DFT results

1. orthorhombic Ga4NPAs2 [Amm2]: PBEsol (remark: doubtful) DOS near EF (about ±0.4 eV) 0.111 states/eV per atom
2. tetragonal CdSnO2 [P4/nmm], in the unit cell of MgSnO2: r²SCAN+rVV10 DOS near EF (about ±0.2 eV) 0.165 states/eV per atom
3. tetragonal Fe3Ga [I4/mmm]: PBEsol (remark: not the ground state) average volume per atom 11 Å³ per atom; vs expt.: Fe3Ga (Pm-3m): volume = 12.45 Å³/atom (diffraction)
4. defect chalcopyrite cadmium gallium telluride [I-4]: PBE average volume per atom 34 Å³ per atom; vs expt.: volume = 31.32 Å³/atom (diffraction)